Calculated properties

According to optB88-vdW, the (101) surface of BaPbCl4 (P4/mmm) (12.2 Å film) has a computed band gap of 3.22 eV.
At the SCAN+rVV10 level, a (100)-oriented orthorhombic AlBP2 surface (Pmn21, No. 31) (d_slab = 12.1 Å) shows an electron affinity of 3.91 eV.
According to PBEsol+SOC, a (100)-oriented tetragonal Cu2DySi2 surface (I4/mmm, No. 139) (d_slab = 3.9 Å) has a net moment of 0.94 μB per atom.
According to DFT-r2SCAN, a (11-20)-oriented rhombohedral AgCu2Ni surface (R-3m, No. 166) (d_slab = 7.9 Å) has a net moment of 0.10 μB per atom.
According to MS-B86bl, Pt substituting for Ag in PdAg3 (P63/mmc) (1 in 18) has a density of states within about 0.4 eV of the Fermi level of 0.345 states/eV per atom.
According to DFT (LDA), a neutral lead-site vacancy (V_{Pb}) in rhombohedral I2La2Pb (R-3m, No. 166) (35-atom supercell, elemental reference states) (remark: doubtful: it includes the strain energy of another functional's geometry) has a defect formation energy of 2.82 eV.
According to MS-B86bl, a (11-20)-oriented rhombohedral Bi2Sb2Te3 surface (R-3m, No. 166) (d_slab = 4.4 Å) (remark: doubtful: it includes the strain energy of another functional's geometry) has a surface energy of 0.21 J/m².
At the WC level, a (001)-oriented monoclinic F8Zn2Zr surface (C2/m, No. 12) (d_slab = 4.3 Å) shows an ionization potential of 8.15 eV.
According to DFT (LDA), rhombohedral Al12CuNi (R-3, No. 148) (remark: doubtful: it includes the strain energy of another functional's geometry) has an energy of mixing from NiAl6 and CuAl6 in the R-3 structure of -0.401 meV/atom.
According to MACE-MPA-0 (machine-learned potential), a (010)-oriented orthorhombic CaP4Sr2 surface (Fdd2, No. 43) (d_slab = 4.3 Å) has a surface energy of 0.62 J/m².
According to DFT-r2SCAN, a (010)-oriented monoclinic Nb6Ti2Zr surface (C2/m, No. 12) (d_slab = 9.2 Å) has a mean distance to the nearest neighbour of 2.698 Å, a distance between the film's outermost nuclei of 7.431 Å and a shortest distance between two atoms of 2.590 Å.
According to DFT-HSE06, a mercury dopant on a gold site (Hg_{Au}) in monoclinic Ag5AuY6 (P2/m, No. 10) (1/4 substitution) has a substitution energy of 0.54 eV.
At the DFT-HSE06 level, Fe substituting for Ni in BaNiGa2 (Cmcm) (1 in 8) shows a density of states within about 0.4 eV of the Fermi level of 0.433 states/eV per atom, a spin polarisation near the Fermi level of 0.21 % and a largest spin moment on one atom of 2.971 μB.
At the PET-OMat-S (machine-learned potential) level, a neutral platinum-site vacancy (V_{Pt}) in orthorhombic Ca3Ge4Pt2Rh2 (Immm, No. 71) (33-atom supercell, elemental reference states) shows a defect formation energy of 1.84 eV.
At the SevenNet-0 (machine-learned potential) level, an iron dopant on an aluminum site (Fe_{Al}) (next to 6 Al and 8 Ru) in tetragonal Al3Ru2 (I4/mmm, No. 139) (1/15 substitution) shows a substitution energy of 1.82 eV.
According to DFT-r2SCAN, an indium dopant on a gallium site (In_{Ga}) in monoclinic CsGaS3 (P21/c, No. 14) (1/8 substitution) has a substitution energy of 0.54 eV.
At the HISS level, a (110)-oriented orthorhombic NbPdSi surface (Pnma, No. 62) (d_slab = 8.1 Å) shows a density of states within about 0.2 eV of the Fermi level of 0.452 states/eV per atom.
At the DFT-PBEsol level, a film, in (110) orientation, of InNiPdY (approx. thickness 9 Å, Pb instead of the outermost In) shows a density of states within about 0.2 eV of the Fermi level of 0.703 states/eV per atom.
At the rMS-RPBEl level, orthorhombic Ag2BaHfSe4 (I222, No. 23) shows a computed smallest direct gap of 1.280 eV.
At the DFT-PBEsol level, a (110)-oriented orthorhombic CaIrMg2 surface (Cmcm, No. 63) (d_slab = 11.7 Å) shows a work function of 3.59 eV.
According to DFT-r2SCAN, tetragonal La5P4S (I4/mmm, No. 139) has a lattice constant a of 4.266 Å, a lattice constant c of 30.17 Å, a density of 5.145 g/cm³, a mean distance to the nearest neighbour of 2.972 Å and a shortest distance between two atoms of 2.947 Å.
At the MGGAC level, a (100)-oriented tetragonal InRh2Zr2 surface (P4/mbm, No. 127) (d_slab = 11.2 Å) shows a density of states within about 0.2 eV of the Fermi level of 0.518 states/eV per atom.
At the DFT-HSE06 level, a chromium dopant on a silicon site (Cr_{Si}) in monoclinic CN4Si2 (Pc, No. 7) (1/8 substitution) shows a computed widest gap near the Fermi level of 3.134 eV, a computed gap between filled and empty levels of 3.134 eV and a net spin moment of the cell of 2 μB.
According to HSE03, TaNb2W3 (P4/mmm) has a computed band gap of 0.00 eV.
According to DFT-PBEsol, a tungsten dopant on a molybdenum site (W_{Mo}) (site 1 of 2) in monoclinic Mo2O7Zn (P21, No. 4) (25% W-doped) has a lattice constant a of 5.927 Å, a lattice constant c of 8.005 Å, a mean distance from the doped site to its 4 nearest neighbours of 1.780 Å and a change in volume per atom of 0.248 %.
In experiments on O4TaTb (C2/c), the band gap is 4.0 eV (optical transmittance). According to HSE12, monoclinic O4TaTb (C2/c, No. 15) has a computed band gap of 5.32 eV.
According to r2SCAN+D3(BJ)-ATM, neutral antisite scandium on the magnesium sublattice (Sc_{Mg}) in tetragonal Al9MgSc2 (P4/mmm, No. 123) (48 atoms per supercell) has a density of states within about 0.4 eV of the Fermi level of 0.336 states/eV per atom.
According to MACE-MPA-0 (machine-learned potential), Na2TaVSe4 (P-6m2) has a shear modulus (Hill average) of 34.30 GPa, a Young's modulus (Hill average) of 84.96 GPa, an elastic constant C11 of 110.9 GPa, an elastic constant C12 of 39.79 GPa, an elastic constant C13 of 22.30 GPa and an elastic constant C33 of 99.88 GPa.
At the DFT-r2SCAN level, LuBi2O4At (P4/mmm) shows a lattice constant a of 3.892 Å and a lattice constant c of 9.834 Å.
At the DFT-HSE06 level, a (110)-oriented orthorhombic GeIr surface (Pnma, No. 62) (d_slab = 4.5 Å) shows a work function of 4.86 eV.
According to DFT-HSE06, orthorhombic Cu2Ga3In3P4S4 (I222, No. 23) has a computed band gap of 1.49 eV.
According to DFT-PBEsol, tetragonal Co3Fe6NiPt2 (P4mm, No. 99) has a density of states within about 0.4 eV of the Fermi level of 0.916 states/eV per atom, a spin polarisation near the Fermi level of -51.85 %, a shear modulus (Hill average) of 92.67 GPa, a Young's modulus (Hill average) of 243.7 GPa, an elastic constant C11 of 344.7 GPa and an elastic constant C12 of 113.5 GPa.